First-principles data

PET-OMat-S (machine-learned potential) predicts that Zr<sub>2</sub>Ir<sub>2</sub>Cu in C2/c has a G<sub>VRH</sub> of 30.98 GPa, a VRH Young's modulus of 86.84 GPa, a Poisson's ratio (Voigt–Reuss–Hill average) of 0.401, a polycrystalline longitudinal sound velocity of 3.950 km/s, an aggregate shear-wave velocity V<sub>S</sub> of 1.603 km/s and a Debye temperature from elastic constants of 208.7 K. PBEsol gives Sr2Bi2O2Se3 in C2/m an atomic volume of 24.0 A^3/atom. Experiment gives Sr2Bi2O2Se3 (P21/c) a volume of 24.33 Å³/atom (295 K, diffraction). r2SCAN gives TaW7 in C2/m a DOS near E<sub>F</sub> (about ±0.2 eV) of 0.349 states/eV per atom. MACE-MPA-0 (machine-learned potential) gives Ti<sub>2</sub>TaAlIr<sub>4</sub>Pt<sub>8</sub> in Fmm2 a lowest Γ-point phonon frequency excluding acoustic modes (imaginary reported as negative) of 68.76 cm⁻¹. r2SCAN gives TaZrW<sub>2</sub>C<sub>4</sub> in P2/m a DOS near E<sub>F</sub> (about ±0.2 eV) of 0.320 states/eV per atom, a G<sub>VRH</sub> of 215.6 GPa, a VRH Young's modulus of 531.6 GPa, a Poisson's ratio (Voigt–Reuss–Hill average) of 0.233, a polycrystalline longitudinal sound velocity of 6.936 km/s and an aggregate shear-wave velocity V<sub>S</sub> of 4.091 km/s. SCAN gives CsAlAsH in P3m1 (+0.8% equibiaxial strain in (0001)) an effective mass of electrons of 0.20 m_e. PBEsol gives KInI<sub>3</sub> in R3 a bulk elastic modulus of 14 GPa. WC gives ZrCo<sub>2</sub>P<sub>2</sub> in I4/mmm an atomic volume of 12.6 A^3/atom. SCAN0 predicts that CoI<sub>3</sub> in C2/m (ε_[010] = +1.6%, uniaxial) has a calculated band gap of 2.56 eV. HSE06 predicts that yttrium orthovanadate in I4<sub>1</sub>/amd has a calculated minimum direct energy gap of 4.558 eV and an orientationally averaged effective hole mass (harmonic average) of 4.138 m_e. In experiments on YVO4 (I41/amd), the band gap is 3.8 eV. WC gives Ag<sub>2</sub>Cu<sub>3</sub>CoSn<sub>2</sub> in Pm (under 6 GPa) a DOS near E<sub>F</sub> (about ±0.2 eV) of 0.492 states/eV per atom. PBEsol+DMFT gives Fe4IrGa5 in P4/mmm (on the lattice of Fe4IrAl5) a calculated band gap of 0.00 eV.